At the r2SCAN+rVV10 level, TiAc2SeS4 (P2_1) shows an average volume per atom of 23.9 Å³ per atom.
According to r2SCAN+D4, NS2F8As (P2_1/m) has an average volume per atom of 15.2 Å³ per atom.
According to r2SCAN meta-GGA, CuBaSb (P6_3/mmc) has an average volume per atom of 29.2 Å³ per atom.
At the r2SCAN+U+rVV10 level, NiLiK3Cl6 (R-3m) shows an average volume per atom of 25.8 Å³ per atom.
At the r2SCAN+rVV10 level, PbThF6 (Pmma) shows an average volume per atom of 13.7 Å³ per atom.
At the r2SCAN meta-GGA level, Sr11Ba9O20 (R-3m) shows an average volume per atom of 19.0 Å³ per atom.
According to r2SCAN meta-GGA, LaRh3Pt2 (P6/mmm) has an average volume per atom of 17.9 Å³ per atom.
According to r2SCAN+U+rVV10, Mn(HF2)2 (Fddd) has an average volume per atom of 9.2 Å³ per atom.
According to r2SCAN meta-GGA, SnHgNa2S4 (I-42m) has an average volume per atom of 26.9 Å³ per atom.
At the r2SCAN meta-GGA level, AlCaSi (P-6m2) shows an average volume per atom of 22.3 Å³ per atom.
At the r2SCAN meta-GGA level, Pt4Ti3Sb4 (I-42m) shows an average volume per atom of 21.3 Å³ per atom.
According to r2SCAN meta-GGA, Fe2Na4O5 (C2/m) has an average volume per atom of 13.8 Å³ per atom. Measurements on Fe2Na4O5 (P21/c) find a volume of 13.62 Å³/atom (diffraction).